DFT results

| Crystal | Symmetry | System | Functional | Atomic volume [Å³ per atom] | lab value |
|---|---|---|---|---|---|
| BaPdH4 | Immm | - | r²SCAN+rVV10 | 14 | - |
| tetragonal BiF5 | I4/m, no. 87 | - | r²SCAN+rVV10 | 14 | volume 15.26 Å³/atom (diffraction) |
| PbIBr | P3m1 | - | rev-vdW-DF2 | 39 | - |
| TlBiO2 | Pm | - | HSE06 | 22 | - |
| TlMgCl3 | Pm-3m | - | PBEsol | 24 | - |
| tetragonal Zn4Th | I4/mmm, no. 139 | - | r²SCAN+rVV10 | 18 | volume 18.91 Å³/atom (diffraction) |
| orthorhombic SrLiAs | Pnma, no. 62 | - | HSE06+D3 | 21 | volume 23.13 Å³/atom (295 K, diffraction) |
| rhombohedral CoK2RbF6 | R-3m, no. 166 | NSP calculation | r²SCAN+U | 18 | - |
| hexagonal Nb4ErC5 | P63/mmc, no. 194 | - | r2SCAN | 12 | - |
| alpha-SnS | Pnma | - | r2SCAN | 26 | volume 24.19 Å³/atom (diffraction) |
| tetragonal Pd2OCl2 | I41/amd, no. 141 | - | r2SCAN | 20 | - |
| rock-salt ZrC | Fm-3m | - | PBEsol | 13 | volume 12.98 Å³/atom (298 K, diffraction) |
| tetragonal RhBaGe | P4/nmm, no. 129 | - | optB88-vdW | 28 | - |
| tetragonal Al4CuPd | P4/mmm, no. 123 | - | r2SCAN | 16 | - |
| triclinic Ga3P3Se2S10 | P1, no. 1 | - | r²SCAN+rVV10 | 23 | - |
| Li3Sc(BO3)2 | P-3 | - | r2SCAN | 9 | Li3Sc(BO3)2 (P21/c): volume 9.69 Å³/atom (293 K, diffraction) |
| hexagonal TaThLaO6 | P-62c, no. 190 | - | r2SCAN | 15 | - |
| ferroelectric perovskite TiCdO3 | Pna21, no. 33 | - | r2SCAN | 11 | volume 11.03 Å³/atom (diffraction) |
| MgReCO6 | P-1 | - | r2SCAN | 16 | - |
| tetragonal PtCaGe | I41md, no. 109 | - | PBEsol | 22 | PtCaGe (Pnma): volume 19.59 Å³/atom (diffraction) |
| δ-ZnCl2 | - | - | r²SCAN+D4 | 25 | ZnCl2 (P21/c): volume 25.10 Å³/atom (diffraction) |
| tetragonal W2ThO8 | I-4, no. 82 | - | r2SCAN | 15 | - |
| cubic BiRhTh | F-43m, no. 216 | - | r²SCAN+rVV10 | 26 | - |
| orthorhombic HF4N | Cmc21, no. 36 | - | r²SCAN+D3 | 12 | - |
| Mg11Cu8Sn5Sb6 | C2 | - | r2SCAN | 21 | - |
| Sr2Ni5Si3 | Ibam | - | r²SCAN+rVV10 | 16 | - |
| rhombohedral AlTlO2 | R32, no. 155 | - | HSE06 | 15 | AlTlO2 (R-3m): volume 14.90 Å³/atom (diffraction) |
| trigonal Cu2KS2 | P-3m1, no. 164 | - | r2SCAN | 19 | - |
| Rb2SiTe3 | P-1 | - | r²SCAN+rVV10 | 40 | - |
| cubic Ga3Mg | Pm-3m, no. 221 | - | PBE | 19 | - |
| cubic IrLi3 | Fm-3m, no. 225 | - | PBE | 13 | - |
| GeBr5Cl | P1 | - | rev-vdW-DF2 | 34 | - |